formula, symmetry, expt., functional, calculated bandgap [eV]
chalcopyrite zinc tin arsenide, "I-42d, No. 122", "band gap = 0.7 eV (polycrystal, thermal gap from Arrhenius slope of high-temperature conductivity)", evGW@r2SCAN, 0.68